Calculated properties

TiPdGe (space group F-43m), +1.5% biaxial strain in the (110) plane; vdW-DF-C09; mean atomic volume: 17.4 A^3/atom [measured: unstrained TiPdGe (P-62m): volume 15.52 Å³/atom (293 K, diffraction)]
SrBrI (space group P4/nmm); AM05; mean atomic volume: 34.8 A^3/atom
wolframite-type GaTaO4 (space group P2/c); OFR2; mean atomic volume: 10.6 A^3/atom
ordered Cs0.5Rb0.5PbI3 (space group Pmn21); DFT-PBEsol; mean atomic volume: 42.8 A^3/atom
palladium diselenide (space group P21/c), +1% isotropic strain within the (001) plane; r2SCAN+rVV10; mean atomic volume: 22.1 A^3/atom [measured: unstrained PdSe2 (Pbca): volume 21.20 Å³/atom (diffraction)]
CaHf2Pt2 (space group I4/mmm); hybrid DFT (HSE06); mean atomic volume: 22.7 A^3/atom
MoTiAl2 (space group P4/mmm); optB88-vdW; mean atomic volume: 15.8 A^3/atom
Ga3NAs2 (space group P3m1), -1.2% isotropic strain within the (10-10) plane; MACE-MPA-0 (machine-learned potential); mean atomic volume: 19.4 A^3/atom
Nb5Mo3 (space group P4/mmm), +2% isotropic strain within the (100) plane; r2SCAN+D3(BJ)-ATM; mean atomic volume: 17.3 A^3/atom
Cu2ZnGeTe4 (space group I-4); DFT-PBEsol; mean atomic volume: 26.6 A^3/atom
AgCuZnSiSe4 (space group I-4), +1% isotropic strain within the (100) plane; DFT (r2SCAN); mean atomic volume: 22.8 A^3/atom
gamma-InSe (space group R3m), at 1.5 GPa; r2SCAN+D4; mean atomic volume: 28.3 A^3/atom